1. LiAlO₂ (lithium aluminate) (P4₁2₁2): vdW-DF-cx longitudinal sound velocity 7.85 km/s, transverse sound velocity 4.35 km/s, Debye temperature TD 653 K [experiment: LiAlO2 (phase not stated): Debye temperature = 676 K (calorimetric, low-temperature heat capacity)]
2. Ba₂GdInTe₅ (Cmc2₁): r2SCAN+D3 spin contribution to the Gd magnetic moment 7.02 Bohr magnetons
3. Eu3Fe5O12 (Ia-3d): r2SCAN0 E_f -2.55 eV atom⁻¹
4. rhombohedral antimony triiodide, geometry: r2SCAN-rVV10: G₀W₀@PBE theoretical bandgap 2.87 eV [experiment: band gap = 2.1 eV (single crystal, 295 K, optical absorption)]
5. RbCuZrS₃ (Cmcm): r2SCAN E_coh 4.69 eV atom⁻¹
6. BaMn₂As₂ (barium manganese arsenide) (I4/mmm): vdW-DF-cx (remark: in its own antiferromagnetic order) magnetic moment 0.00 μ_B/atom
7. Rb2Zn3(SeO3)4 (P21/c): r2SCANh a-axis length 14.076 Å, b 7.078 Å, unit cell dimension c 14.851 Å, unit-cell angle β 94.93 deg
8. HoN (Fm-3m): RPBE E_f -1.55 eV atom⁻¹ [experiment: formation enthalpy = -356 kJ/mol (rock salt)]
9. rock-salt PbTe (Fm-3m): revPBE G (polycrystalline average) 22.5 GPa, E (polycrystalline average) 55.7 GPa, Poisson coefficient ν in the isotropic approximation 0.236, stiffness matrix element C11 94.0 GPa, stiffness matrix element C12 5.8 GPa, stiffness matrix element C13 5.8 GPa [experiment: shear modulus = 22 GPa (cubic, polycrystal, 293 K), Young's modulus = 54.1 GPa (rock salt, ultrasonic sound velocity), Poisson's ratio = 0.28 (300 K, ultrasonic pulse-echo), C11 = 107.2 GPa (single crystal, 298 K, adiabatic), C12 = 7 GPa (single crystal, 300 K)]
10. 1:2 ordered perovskite barium magnesium niobate: PBE0 theoretical bandgap 5.12 eV
11. α-BaZn₂As₂: revTPSS E_f -0.69 eV atom⁻¹
12. SbAs (antimony arsenide) (R3m): r2SCAN+rVV10 E_coh 2.94 eV atom⁻¹
13. Rb₂CuCl₄ (rubidium tetrachlorocuprate) (Cmce): r2SCAN+D4 magnetic moment 0.14 μ_B/atom
14. B1 strontium telluride: r2SCAN stiffness matrix element C33 82.6 GPa, stiffness matrix element C44 16.4 GPa, stiffness matrix element C66 16.4 GPa
15. H-phase Ti₂CS: HSE06 stiffness matrix element C33 400 GPa, stiffness matrix element C44 175 GPa, stiffness matrix element C66 127 GPa
16. tetragonal scheelite bismuth vanadate: HSE06+D3 a-axis length 5.074 Å, unit cell dimension c 11.517 Å [experiment: a = 5.147, c = 11.722 Å (tetragonal scheelite type)]
17. Dy₄GaSbS₉ (Aea2): LAK mean atomic volume 22.9 Å^3/atom [experiment: volume = 21.73 Å³/atom (293 K, diffraction)]
18. demicheleite-(I) (bismuth sulfoiodide) (Pnma): B3LYP (remark: it relaxed far from the starting structure) theoretical bandgap 2.98 eV [experiment: band gap = 1.63 eV (band-edge photoluminescence peak at room temperature)]
19. LaV₂Al₂₀ (Fd3̄m): PBE0 mean atomic volume 16.5 Å^3/atom [experiment: volume = 16.99 Å³/atom (293 K, diffraction)]
20. BaSm2ZnO5 (Pnma): r2SCAN static relative permittivity 21.6 [experiment: static permittivity = 18.5 (ceramic, microwave frequency (GHz))]
21. NaCl-type yttrium antimonide: vdW-DF3-opt2 mean atomic volume 29.2 Å^3/atom [experiment: volume = 29.28 Å³/atom (diffraction)]
22. RbPb₂Br₅ (I4/mcm): vdW-DF3-opt2 a-axis length 8.420 Å, unit cell dimension c 14.253 Å [experiment: a = 8.43, c = 14.5 Å (K3_4)]
23. bcc iron (Im3̄m): r2SCANh Debye temperature TD 397 K [experiment: Debye temperature = 453 K (calorimetric, fitted to heat capacity curve)]
24. luberoite (Pt₅Se₄): OFR2 mean atomic volume 18.5 Å^3/atom [experiment: volume = 18.35 Å³/atom (diffraction)]
25. Heusler Pd₂TiSn: r2SCAN+D3 magnetic moment 0.00 μ_B/atom
26. LaNiO₂ (P4/mmm): r2SCAN+rVV10 E_coh 6.22 eV atom⁻¹
27. LaNi₁₂B₆ (Cmc2₁): r2SCAN+rVV10 E_coh 5.72 eV atom⁻¹
28. perovskite holmium cobaltite: r2SCAN+D3 (remark: 4f levels left out) theoretical direct gap Eg^dir 1.06 eV
29. Cu₃CdTi₄O₁₂ (Im3̄): LDA spin contribution to the Cu magnetic moment 0.49 Bohr magnetons
30. Zn₂MoO₄(TeO₃) (P2₁): PBEsol a-axis length 5.150 Å, b 8.486 Å, unit cell dimension c 7.224 Å, unit-cell angle β 100.27 deg
31. SrFe2As2 (I4/mmm): AM05 (remark: the same as without the splitting, since it is a metal in AM05) highest zone-centre mode frequency (LO/TO splitting included) 328 cm⁻¹
32. Pt (platinum): BEEF-vdW longitudinal sound velocity 3.72 km/s, transverse sound velocity 1.53 km/s, Debye temperature TD 204 K [experiment: longitudinal speed of sound = 4.08 km/s (fcc, 293 K), transverse speed of sound = 1730 m/s (293 K), Debye temperature = 240 K (calorimetric, low-temperature limit)]